First-principles data

| crystal | space group | case | functional | remark | result | experiment |
|---|---|---|---|---|---|---|
| NaHSe | P21/m | +2.25% shear strain between [001] and [010] | DFT (r2SCAN) | - | mean electron mass 0.30 m_e | - |
| La₁₂PdAuIn₄ | P6̄2m, no. 189 | -0.75% isotropic strain within the (0001) plane | DFT (r2SCAN) | - | strain normal to the (0001) plane 0.974 % | - |
| TiTa₂NbS₈ | P2/m, no. 10 | shear strain of +5.4% between the [100] and [001] directions | optB88-vdW | - | density of states within about 0.4 eV of the Fermi level 0.496 states/eV per atom | - |
| NaBaCdSb | P4/nmm, no. 129 | - | DFT (r2SCAN) | doubtful | density of states within about 0.2 eV of the Fermi level 0.377 states/eV per atom | - |
| BaAg₂GeSe₄ | I4̄2m, no. 121 | at the lattice parameters of BaAg₂SiSe₄ | DFT (r2SCAN) | - | computed smallest direct gap 0.793 eV | unstrained BaAg2GeSe4 (I222): band gap = 1.57 eV (298 K, diffuse reflectance) |
| 1T-tantalum disulphide | P3̄m1, no. 164 | - | DFT-LDA | - | volume 18 Å³/atom | TaS2 (Fmm2): volume = 35.06 Å³/atom (diffraction) |
| BaSrZr₂O₆ | Pmm2, no. 25 | - | DFT (PBEsol) | - | mean electron mass 0.56 m_e | - |
| NiGe3S2Te2 | R-3m | - | DFT (r2SCAN) | - | density of states within about 0.2 eV of the Fermi level 0.544 states/eV per atom | - |
| RbAg₃I₆ | Cmmm, no. 65 | - | DFT (r2SCAN) | - | density of states within about 0.2 eV of the Fermi level 0.379 states/eV per atom | - |
| AuAlS₂ | P4₂/m, no. 84 | - | DFT-LDA | doubtful: it relaxed to a cell whose proportions differ from the given one's by over 8%; without LO-TO splitting | top optical phonon 511 cm-1 | - |
| lapieite (CuNiSbS₃) | - | +0.5% isotropic strain within the (001) plane | DFT (r2SCAN) | - | volume 19 Å³/atom | - |
| NiIrCu6 | P4/mmm | - | AM05 | - | density of states within about 0.2 eV of the Fermi level 0.750 states/eV per atom | - |
| CsScMnI6 | P312 | - | DFT (r2SCAN) | - | volume 47 Å³/atom | - |
| Ta₃Ir₃Cu₄ | P3m1, no. 156 | - | DFT (r2SCAN) | - | density of states within about 0.2 eV of the Fermi level 0.881 states/eV per atom | - |
| Pb3Si3N8 | P-6 | - | hybrid DFT (HSE06) | - | computed smallest direct gap 1.321 eV | - |
| Li₂Ba₂BiSb | Imma, no. 74 | -1% isotropic strain within the (001) plane | DFT (r2SCAN) | - | volume 32 Å³/atom | - |
| Y₅CoAg₄ | P4/mmm, no. 123 | - | DFT (PBEsol) | - | net moment 0.1 μB/atom | - |
| C15 NbCo2 | Fd-3m | -3.6% uniaxial strain along [111] | DFT (r2SCAN) | - | lattice constant a 6.637 Å; density 9.592 g/cm³; mean distance to the nearest neighbour 2.435 Å; shortest distance from Co to its first shell of neighbours 2.310 Å; longest distance from Co to its first shell of neighbours 2.382 Å; mean transverse strain 1.009 % | unstrained NbCo2 (MgCu2 type, Fd-3m): a = 6.777 Å |
| RbKZnTe | F4̄3m, no. 216 | - | optB88-vdW | - | energy of formation -0.7 eV/atom | - |
| Cu₂SO₃ | P2₁/c, no. 14 | - | DFT (r2SCAN) | - | computed band gap 2.0 eV | - |
| MoPd₃Si₂ | P4/mmm, no. 123 | - | r2SCAN-L | - | energy of formation 0.0 eV/atom | - |
| MnNi4Au | P-1 | - | SevenNet-l3i5 (machine-learned potential) | not the ground state | energy of formation 0.0 eV/atom | - |
| Pb5ZnS3Te3 | P3m1 | on the lattice of Pb5CdS3Te3 | evGW0@r2SCAN | - | computed band gap 1.1 eV | - |
| AuH4WNTe4 | I-4 | - | rev-vdW-DF2 | without LO-TO splitting | top optical phonon 3195 cm-1 | - |
| BaScB₂O₆ | R3̄, no. 148 | - | DFT (r2SCAN) | - | lattice constant a 5.195 Å; lattice constant c 16.84 Å; density 3.796 g/cm³; mean distance to the nearest neighbour 1.592 Å; shortest distance from Ba to its first shell of neighbours 2.940 Å; longest distance from Ba to its first shell of neighbours 3.380 Å | - |
| Sn₂GeSe₆ | P3̄m1, no. 164 | - | r2SCAN+rVV10 | - | computed band gap 0.3 eV | - |
| PuSn₃ | Pm3̄m, no. 221 | - | DFT-LDA | not the ground state | net moment 1.3 μB/atom | - |
| epsilon-iron monosilicide | - | -4.5% isotropic strain within the (110) plane | hybrid DFT (HSE06) | doubtful: two programs disagree under PBEsol | reflectance at 589 nm 39.36 %; refractive index at 589 nm 4.332; extinction coefficient at 589 nm 0.378; refractive index at 193 nm 2.896 | - |
| GdSb₂O₄Cl | P4/mmm, no. 123 | - | N12 | without LO-TO splitting | top optical phonon 544 cm-1 | - |
| AuAlBrI₃ | P1, no. 1 | - | DFT-LDA | - | hole mass (harmonic mean over directions) 0.552 m_e | - |
| Ag7Al3 | C2/m | - | DFT (r2SCAN) | - | lattice constant a 14.55 Å; lattice constant b 4.084 Å; lattice constant c 5.695 Å; density 8.404 g/cm³; mean distance to the nearest neighbour 2.788 Å; β of the conventional cell 102.4 ° | - |
| Nb₆NiGa | Pm3̄, no. 200 | - | DFT (r2SCAN) | - | density of states within about 0.2 eV of the Fermi level 1.366 states/eV per atom | - |